## beta-manganese(IV) oxide
r²SCAN results
volume: 9.2 Å³/atom
experimental value: volume 9.21 Å³/atom (diffraction)

## Al1 F1 O3 Sr2 (P4/nmm), gap: HSE06, wavelength: 589, thickness: 500
r2SCAN with independent particles and HSE06's gap, at long wavelengths results
long-wave refractive index by independent particles: 1.73
long-wave birefringence by independent particles: 0.018

## Pb1 Pt1 Zr1 (F$\bar{4}$3m)
the RPA on a second structure type (on r2SCAN's orbitals) results
relative energy of the ZrBeSi-type form by the RPA: 264 meV per atom
absolute RPA energy difference from the ZrBeSi-type form: 264 meV per atom

## In8 Mg1 (I4/mmm)
the RPA on formation and cohesion (on r2SCAN's orbitals) results
remark: from fcc In
formation energy by the RPA: -0.01 eV per atom

## Li1 Nd2 O6 Ru1 (P2$_1$/c)
r2SCAN+rVV10 results
remark: 4f moments left out
largest atomic moment: 1.55 μB
magnetisation: 0.00 T
lead of parallel spins over the best other order: -18 meV per magnetic atom

## Mn2 Na4 O5 (Fddd)
r²SCAN results
volume: 11.8 Å³/atom
experimental value: volume 12.05 Å³/atom (diffraction)

## Gd2S3-type yttrium sesquioxide (Pnma)
r²SCAN results
shear modulus: 74 GPa
Young's modulus: 193 GPa
experimental value: Y2O3 (Ia-3): shear modulus 67 GPa; Y2O3 (bixbyite, Ia-3): Young's modulus 175 GPa

## Ni1 Pr2 (Pnma), spin polarization neglected
r²SCAN results
volume: 26.2 Å³/atom

## orthorhombic CaHfO3 (Pnma)
an optimally tuned hybrid (PBE-based, with a spin-orbit correction) results
computed excess of the least direct gap over the band gap, by the optimally tuned hybrid: 0.00 eV

## SbAs3Te6 (P21/m)
a photovoltaic cell's simulation (drift-diffusion, with HSE06's gap and AMSET on r2SCAN's bands) results
cell efficiency in sunlight: 0.92 %
fill factor in sunlight: 32 %
short-circuit current per watt in sunlight: 526 mA/W
open-circuit voltage in sunlight: 0.05 V

## Co1 Fe3 Ga1 (Cm)
r²SCAN results
shear modulus: 79 GPa
Young's modulus: 204 GPa

## YNiGa (Pnma)
r²SCAN results
density: 6.75 g/cm³
cohesive energy: 4.53 eV/atom
states at Fermi level: 0.599 per eV per atom

## quaternary Heusler VFeCoAl (F-43m)
r²SCAN results
volume: 11.8 Å³/atom

## Nb1 Rh1 (P4/mmm)
r²SCAN results
shear modulus: 81 GPa
Young's modulus: 217 GPa

## Ba6 Ga4 O15 Y2 (P2/c)
DD-r2SCANH with spin-orbit coupling results
excess of the least direct gap over the band gap by DD-r2SCANH: 0.00 eV

## B3 Mn1 W3 (Cmcm)
r²SCAN results
bulk modulus: 315 GPa

## Hg1 Mg4 O5 (C2/m)
r²SCAN results
energy of formation: -2.33 eV/atom

## Na1 O6 Sb1 Te1 (Imma)
r²SCAN results
net moment: 0.00 μB/atom

## NiRh2Te4 (C2/m)
PBEsol+DMFT at 600 K with a fixed double counting results
magnetic ions' share of the states at the poorer edge of the gap by DMFT, taken as 0 if there is no gap or a wide band sets it: 0.00 %

## GdFeAl4 (P21/m)
r²SCAN results
bulk modulus: 88 GPa

## Ag2 O2 Pd1 (Immm)
r2SCAN+rVV10 results
energy of formation: -0.35 eV/atom

## Bi2CuO4 (P4/ncc)
r2SCAN+U results
computed band gap: 1.81 eV
experimental value: band gap 1.7 eV

## La2CuS4 (P21/c)
r2SCAN+rVV10 results
energy of formation: -1.92 eV/atom

## Fe4Ni15Rh (P4/mmm)
r²SCAN results
computed band gap: 0.00 eV

## B1 barium monosulfide, (100) face
r2SCAN+rVV10 results
ionization energy: 4.44 eV
experimental value: BaS (cubic, Fm-3m): ionisation energy 4.9 eV (298 K, photoelectric threshold)

## As1 Na1 Zn1 (P4/nmm)
r²SCAN results
bulk modulus: 44 GPa

## B2 MnZn
r²SCAN results
shear modulus: 37 GPa
Young's modulus: 99 GPa

## Fe5B2 (C2/c)
r²SCAN results
largest atomic moment: 2.55 μB
magnetisation: 1.98 T
size of the spin polarisation at Fermi level: 30 %
lead of parallel spins over the best other order: 157 meV per magnetic atom

## LaIrSn (P-62m)
r²SCAN results
volume: 23.1 Å³/atom

## GeSe2 (Ibam)
rev-vdW-DF2 results
volume: 28.9 Å³/atom

## F6 Na1 Tl3 (Fm$\bar{3}$m)
r²SCAN results
shear modulus: 18 GPa
Young's modulus: 48 GPa

## La3Co2Ga3 (Cmcm)
r²SCAN results
bulk modulus: 54 GPa